Computed values

Experimentally, LaSiBO5 (P31) has a volume of 11.33 Å³/atom (diffraction). Calculations on LaSiBO$_5$ stillwellite (space group P3$_1$) with r2SCAN meta-GGA yield a volume per atom of 12 Å³/atom.